Computed values

## monoclinic Mg3Be3Zn2S8 (No. 12), external pressure of 8 GPa
WC results
mean electron effective mass: 0.37 electron masses

## NbMoGe2Si2 (F222)
DFT-LDA results
volume: 14 Å³ per atom

## monoclinic TiVGeSi3 (No. 5)
GGA-PBE results
volume: 14 Å³ per atom

## monoclinic PdCo3Si4 (No. 6)
GFN1-xTB (tight binding) results
bulk modulus: 162 GPa

## monoclinic Cu2SnS3 (No. 9), uniaxially strained by -0.8% along [010]
DFT-LDA results
lattice constant a: 6.549 Å
lattice constant b: 11.21 Å
lattice constant c: 6.571 Å
density: 5.012 g/cm³
mean distance to the nearest neighbour: 2.267 Å
shortest distance from Sn to its first shell of neighbours: 2.399 Å
lab value: Cu2SnS3 (Cc): a = 6.66, b = 11.54, c = 6.66 Å (powder, XRD, on the paper's own axes); unstrained Cu2SnS3 (monoclinic, Cc): density = 4.708 g/cm³ (single crystal, X-ray density)

## hexagonal Sc2Tl (No. 194)
AM05 results
density of states within about 0.2 eV of the Fermi level: 1.412 states/eV per atom

## ZrHfSi2 (Pmc21)
MACE-MPA-0 (machine-learned potential) results
shear modulus (Hill average): 104.0 GPa
Young's modulus (Hill average): 254.9 GPa

## HgZn4Se4Te (Imm2), -1.2% biaxial strain in the (001) plane
GGA-PBE results
hole mass (harmonic mean over directions): 0.119 m_e
energy relative to the unstrained cell: 1.596 meV/atom
mean in-plane stress, positive in tension: -0.772 GPa

## L12 TaCo3, external pressure of 5 GPa
r²SCAN results
density of states at the Fermi level: 0.626 states/eV per atom
mean Fermi velocity: 3.264 10⁵ m/s

## orthorhombic SnPbHf2O6 (No. 38)
SevenNet-0 (machine-learned potential) results
volume: 14 Å³ per atom

## TaNbC2 (Pmm2)
MACE-MPA-0 (machine-learned potential) results
volume: 12 Å³ per atom

## MoWS4 (C2/m), +1% biaxial strain in the (100) plane, other dimensions held
GFN1-xTB (tight binding) results
hole mass (harmonic mean over directions): 1.003 m_e

## tetragonal Pt6ZnIn (No. 123)
MACE-MPA-0 (machine-learned potential) results
remark: without LO-TO splitting
highest zone-center phonon frequency: 174 cm⁻¹

## AlGaBi2 (P4/mmm)
GGA-PBE results
bulk modulus: 43 GPa

## orthorhombic Ni3AgAl4 (No. 65), (001) biaxial strain, ε = -0.75%
CHGNet 0.3.0 (machine-learned potential) results
energy relative to the unstrained cell: 0.576 meV/atom
mean in-plane stress, positive in tension: -0.806 GPa

## Al2SeS (Pmn21), +0.5% uniaxial strain along [001]
GGA-PBE results
lowest optical phonon at the zone centre (negative if imaginary): 62.60 cm⁻¹
mean electronic relative permittivity: 6.219